* YLuSc2O6 in R3: r2SCAN meta-GGA unit-cell parameter a 5.523 Å, c 14.40 Å
* intermetallic MgLa3Bi5 in P6_3/mcm, Cd on the Mg site (Cd_{Mg}), on 1 of 4 sublattice sites: DFT-LDA density of electronic states g(E) within roughly 0.4 eV on either side of the Fermi level 0.573 states/eV per atom
* Cd4Zn4S3Se5 in P3m1: r2SCAN+D4 theoretical widest band gap in the vicinity of the Fermi level 1.272 eV, theoretical electronic gap between occupied and empty levels 1.272 eV
* Mg3Al13 in Amm2: v2-sregTM (remark: doubtful: the k-mesh, or the interpolation on it, may be too coarse) density of electronic states g(E) within roughly 0.4 eV on either side of the Fermi level 0.333 states/eV per atom
* Hg6SeSTe4 in Cm: optB88-vdW volume 33.8 Å³/atom
* Ga8Al2N4As5P in Pm: r2SCAN meta-GGA average distance d_avg from P to the 4 nearest atoms 2.306 Å, average distance d_avg from As to the 4 nearest atoms 2.371 Å
* intermetallic MoWCo3Pt4 in Cm: PBEsol+SOC density of electronic states g(E) within roughly 0.4 eV on either side of the Fermi level 0.915 states/eV per atom, maximum site-projected spin moment 1.180 Bohr magnetons, largest single-atom μ_orb (magnitude) 0.033 Bohr magnetons
* Mg5La2Sc in I4/mmm, (100) surface, 5.0 Å film: r2SCAN meta-GGA (remark: doubtful: the cells may differ in a second way, such as a distortion that only some of them made, so their differences needn't come from the stated change) electron work function 3.43 eV
* intermetallic Ti4Co(100) surface in I4/m, 7.0 Å thick layer: r2SCAN meta-GGA density of electronic states g(E) within roughly 0.2 eV on either side of the Fermi level 1.141 states/eV per atom
* yttrium monosilicide (YSi) in P2_1/m: BLYP density of electronic states g(E) within roughly 0.4 eV on either side of the Fermi level 0.570 states/eV per atom
* intermetallic ScHf3Ir12 in P4/mmm, neutral vacancy on the Ir sublattice (V_{Ir}) (site 3 of 5), supercell of 32 atoms: vdW-DF2 density of electronic states g(E) within roughly 0.4 eV on either side of the Fermi level 0.837 states/eV per atom
* intermetallic HfTa2Mn3 in P4/mmm: MACE-MPA-0 (machine-learned potential) elastic stiffness constant C44 92.52 GPa, Voigt-Reuss-Hill Poisson ratio ν_VRH 0.291, vL (polycrystal) 5.264 km/s, shear sound speed (polycrystalline) 2.859 km/s, Debye temperature derived from elastic moduli 387.4 K
* manganese cobalt sulfide (MnCoS2) in P-4m2, atomically thin sheet, 1 ML: r2SCAN+D3(BJ) formation energy per atom -0.43 eV per atom
* barium tungsten nitride (BaWN3) in C2/m, (010) face, 7.7 Å thick layer: r2SCAN+D3(BJ)+SOC conduction band minimum below the vacuum level 1.68 eV
* dhcp iron monohydride(11-20) surface in P6_3/mmc, 5.2 Å thick layer: HISS electron work function 3.37 eV
* intermetallic PtNiCu3(110) surface in Imm2, 8.4 Å thick layer: HSE06 hybrid DFT (remark: doubtful: it includes the strain energy of another functional's geometry) surface energy σ 1.40 J m⁻²
* LaPt2B2C in I4/mmm, Ge substituting for C, 1 in 5: PET-OMat-S (machine-learned potential) ΔE_sub 2.44 eV
* Ruddlesden–Popper Sr3Ti2O7 in I4/mmm, H substituting for O (site 2 of 3), 1 in 14: HSE06 hybrid DFT theoretical widest band gap in the vicinity of the Fermi level 3.471 eV, theoretical electronic gap between occupied and empty levels 0.000 eV; vs experiment: undoped Sr3Ti2O7 (I4/mmm): band gap = 3.14 eV (powder, UV-visible diffuse reflectance)
* HfZr2Se3Te3 in Cm, atomically thin sheet, 1 ML: mBEEF density of electronic states g(E) within roughly 0.2 eV on either side of the Fermi level 0.163 states/eV per atom
* ordered CaMg1.5Zn0.5 in R-3m, neutral vacancy on the Mg sublattice (V_{Mg}), 24-atom supercell, elemental reference states: SevenNet-0 (machine-learned potential) energy of formation 0.63 eV
* intermetallic Ti3TaMn2 in P4/mmm: DFT (PBEsol) formation energy per atom -0.18 eV per atom
* intermetallic Au2Cu3In(10-10) surface in P-62m, 4.2 Å thick layer: r2SCAN meta-GGA surface energy σ 1.13 J m⁻²
* LaAg2Zn in R-3m, (11-20) surface, 11.4 Å film: DFT-LDA (remark: doubtful: it includes the strain energy of another functional's geometry) surface energy σ 1.13 J m⁻²
* BiTaO4 in P-1: WC (remark: doubtful: it includes the strain energy of another functional's geometry) formation energy per atom -2.34 eV per atom